First-principles data

chalcopyrite AgInS2 in I-42d by optB88-vdW (remark: without LO-TO splitting) → highest zone-center phonon frequency 303 cm⁻¹
ordered AlSe0.5S0.5 in R3m by PBEsol+D3(BJ) → elastic constant C13 14.16 GPa, elastic constant C33 48.90 GPa, elastic constant C44 12.75 GPa, Poisson's ratio (Hill average) 0.249
BaSnF6 (barium hexafluorostannate) in R-3, +1.5% biaxial strain in the (0001) plane by r2SCAN → volume 14.9 Å³ per atom
Co4N (tetracobalt nitride) in Pm-3m, +0.8% uniaxial strain along [111] by PBEsol → volume 9.9 Å³ per atom
ClPSb2 in P3m1, at 3 GPa by PBEsol (remark: doubtful) → density of states within about 0.4 eV of the Fermi level 0.328 states/eV per atom
AlF5Fe in Immm by vdW-DF2 → volume 12.7 Å³ per atom [experiment: volume = 11.71 Å³/atom (diffraction)]
NbO6V2 in P-3m1 by r2SCAN+D3(BJ)-ATM (remark: doubtful: it includes the strain energy of another functional's geometry) → formation energy -2.54 eV per atom
As6Bi5Sb in Cm, on the lattice of Sn5SbAs6 by PBEsol → density of states within about 0.4 eV of the Fermi level 0.285 states/eV per atom
ordered Ba0.5Sr0.5ZrO3 in Imm2 by BLYP (remark: doubtful) → hole mass (harmonic mean over directions) 2.391 m_e
rutile-type beryllium fluoride in P4_2/mnm by HSE06@PBE → calculated band gap 11.12 eV
ordered AlP0.25As0.75 in Cm by SevenNet-l3i5 (machine-learned potential) → formation energy -0.53 eV per atom
double perovskite strontium magnesium tungstate in I4/m, +1% uniaxial strain along [001] by r2SCAN → mean electron effective mass 1.23 electron masses